Task: estimate the r²SCAN result for Pb4SeTeS2 (space group Cmmm).
Answer: ΔE$_{f}$ -0.59 eV/atom

Task: estimate the GGA-PBEsol result for Rh3Cu (space group P-6m2).
Answer: ΔE$_{f}$ 0.08 eV/atom

Task: estimate the HSE06 result for V$_{5}$S$_{4}$ (vanadium sulfide) (space group I4/m) (remark: doubtful: it includes the strain energy of another functional's geometry).
Answer: ΔE$_{f}$ -1.07 eV/atom

Task: estimate the r²SCAN result for VFe2S4 (space group Cm) (remark: doubtful: a missing or small moment may come from starting with too little spin, or none).
Answer: ΔE$_{f}$ -0.64 eV/atom

Q: What does MS1 give for BaMn2Al9 (space group P6/mmm) (remark: doubtful: it includes the strain energy of another functional's geometry)?
A: The ΔE$_{f}$ is -0.22 eV/atom.

Task: estimate the r2SCAN+rVV10+SOC result for Ge$_{4}$SSe$_{2}$Te (space group Pm).
Answer: ΔE$_{f}$ -0.17 eV/atom

Q: What does SevenNet-l3i5 (machine-learned potential) give for LaV6Sn6 (space group P6/mmm)?
A: The ΔE$_{f}$ is -0.20 eV/atom.

Task: estimate the GGA-PBEsol result for PdTl2Br5Cl (space group I4mm).
Answer: ΔE$_{f}$ -0.69 eV/atom

Task: estimate the r²SCAN result for Co$_{4}$GaSe$_{8}$ (cobalt gallium selenide) (space group F$\bar{4}$3m).
Answer: ΔE$_{f}$ -0.39 eV/atom

Task: estimate the HSE06 result for AgCu$_{2}$Al$_{4}$ intermetallic (space group I4mm) (remark: doubtful: it includes the strain energy of another functional's geometry).
Answer: ΔE$_{f}$ -0.04 eV/atom

Q: What does HSE06 give for Zr$_{3}$Co$_{4}$Ge$_{4}$ (zirconium cobalt germanide) (space group Immm)?
A: The ΔE$_{f}$ is -0.48 eV/atom.

Q: What does PET-OMAD-S (machine-learned potential) give for TiNbRu$_{2}$ intermetallic (space group P4/mmm)?
A: The ΔE$_{f}$ is -0.46 eV/atom.

Task: estimate the vdW-DF2 result for Cd$_{6}$ZnMg$_{3}$S$_{2}$Te$_{8}$ (space group P1) (remark: doubtful: it includes the strain energy of another functional's geometry).
Answer: ΔE$_{f}$ -0.67 eV/atom

Task: estimate the MACE-MPA-0 (machine-learned potential) result for Cd$_{2}$GeAs$_{4}$ (space group Pnma).
Answer: ΔE$_{f}$ -0.09 eV/atom

Task: estimate the GGA-PBEsol result for Au$_{3}$O$_{4}$ (gold oxide) (space group P2$_{1}$/c).
Answer: ΔE$_{f}$ -0.08 eV/atom

Task: estimate the PET-OMat-S (machine-learned potential) result for CoPS (space group P2$_{1}$/c).
Answer: ΔE$_{f}$ -0.57 eV/atom

Q: What does r²SCAN give for WLiNa$_{2}$O$_{3}$F$_{3}$ (space group R3)?
A: The ΔE$_{f}$ is -2.75 eV/atom.

Q: What does PET-OMAD-S (machine-learned potential) give for Zr2Se3Te (space group Cc) (remark: doubtful: it includes the strain energy of another functional's geometry)?
A: The ΔE$_{f}$ is -1.22 eV/atom.

Q: What does r²SCAN give for Mn$_{2}$CoO$_{6}$ (manganese cobalt oxide) (space group C2/m) (remark: not the ground state; doubtful: it includes the strain energy of another functional's geometry)?
A: The ΔE$_{f}$ is -1.62 eV/atom.

Q: What does PET-OMat-S (machine-learned potential) give for In$_{5}$P$_{3}$S$_{3}$ (space group Pmm2)?
A: The ΔE$_{f}$ is -0.37 eV/atom.

Task: estimate the HSE06 result for ScCuIn intermetallic (space group P$\bar{6}$2m) (remark: doubtful: it includes the strain energy of another functional's geometry).
Answer: ΔE$_{f}$ -0.44 eV/atom

Q: What does r2SCAN+D3(BJ)-ATM give for Pt$_{3}$PdSe$_{8}$ (platinum palladium selenide) (space group R$\bar{3}$m)?
A: The ΔE$_{f}$ is -0.41 eV/atom.

Q: What does PET-OMat-S+D3(BJ) (machine-learned potential) give for Cs$_{2}$NaUCl$_{6}$ (cesium sodium uranium chloride) (space group Fm$\bar{3}$m)?
A: The ΔE$_{f}$ is -2.13 eV/atom.
In the lab, it shows a formation enthalpy of -2200 kJ/mol (298.15 K, solution calorimetry).

Task: estimate the MACE-MPA-0 (machine-learned potential) result for GaZn$_{3}$Pd$_{2}$Ir$_{4}$Fe$_{2}$Ti$_{4}$ (space group Fmm2).
Answer: ΔE$_{f}$ -0.57 eV/atom

Q: What does PET-OMat-S (machine-learned potential) give for ScAsS (space group P4/nmm)?
A: The ΔE$_{f}$ is -1.34 eV/atom.

Q: What does SevenNet-l3i5 (machine-learned potential) give for K3NaAu2As2 (space group Pm)?
A: The ΔE$_{f}$ is -0.53 eV/atom.

Task: estimate the vdW-DF2 result for Nb$_{4}$SbSe$_{8}$ (space group F$\bar{4}$3m) (remark: doubtful: it includes the strain energy of another functional's geometry).
Answer: ΔE$_{f}$ -0.60 eV/atom

Q: What does MACE-MPA-0 (machine-learned potential) give for Ti2SbTe2 (space group R-3m) (remark: doubtful: it includes the strain energy of another functional's geometry)?
A: The ΔE$_{f}$ is -0.58 eV/atom.

Task: estimate the r2SCAN+rVV10 result for W2O3I4 (space group C2/m).
Answer: ΔE$_{f}$ -1.33 eV/atom

Q: What does LDA give for theta-Al$_{2}$O$_{3}$ (remark: doubtful: it includes the strain energy of another functional's geometry)?
A: The ΔE$_{f}$ is -3.34 eV/atom.
When Al2O3 (α, R-3c) is measured, the formation enthalpy is -400.4 kcal/mol (298.16 K).

Task: estimate the r²SCAN result for Ta4WMn5 (space group P4/mmm).
Answer: ΔE$_{f}$ -0.06 eV/atom

Task: estimate the r2SCAN+SOC result for Ti$_{4}$PdS$_{8}$ (titanium palladium sulfide) (space group I$\bar{4}$m2) (remark: doubtful: it includes the strain energy of another functional's geometry).
Answer: ΔE$_{f}$ -1.40 eV/atom